Computed values

PdNi$_3$Ag$_2$Sn$_2$ (Pm) by PBEsol => V/N 14.8 Å³/atom
Hf$_3$TiGe$_4$ (Cmmm) by PBEsol => electronic DOS in a window of about ±0.2 eV centered on the Fermi energy 0.277 states/eV per atom
Pb$_2$Si$_4$CGe$_5$ (P3m1), under 6 GPa by LDA => electronic DOS in a window of about ±0.4 eV centered on the Fermi energy 0.371 states/eV per atom
CdI$_2$ (R-3m) by optB88-vdW => calculated E$_{gap}$ 1.88 eV [expt.: CdI2 (phase not stated): band gap = 3.48 eV]
AlGaN$_2$ (P3m1), biaxially strained by -3% in the (11-20) plane, cell otherwise fixed by r2SCAN => calculated min. direct gap 3.800 eV
MnFePd$_3$Ni$_3$ (Pmmm) by r2SCAN => electronic DOS in a window of about ±0.2 eV centered on the Fermi energy 0.473 states/eV per atom, DOS spin polarization near E$_F$ -43.36 %, maximum local spin moment 3.990 Bohr magnetons
GeF4, sheet by PBE0 => calculated min. direct gap 7.577 eV
In$_2$SbBi (P2$_1$/m), +1.6% (001) biaxial strain by PBEsol => V/N 28.9 Å³/atom
MgSc2Se4, sheet by LDA => calculated min. direct gap 1.806 eV
Zn3As2 (Pn-3m), at 4 GPa by PBE => V/N 19.8 Å³/atom [expt.: Zn3As2 (Pn-3m) at ambient pressure: volume = 19.61 Å³/atom (diffraction)]
Sc3GaAl2N6 (Amm2) by r2SCAN => calculated min. direct gap 2.151 eV
ZrTiSi$_4$ (Pmmn), +3% (010) biaxial strain by PBE => electronic DOS in a window of about ±0.4 eV centered on the Fermi energy 0.303 states/eV per atom, strain energy per atom 20.12 meV atom⁻¹, average in-plane normal stress (+ tensile, − compressive) 6.604 GPa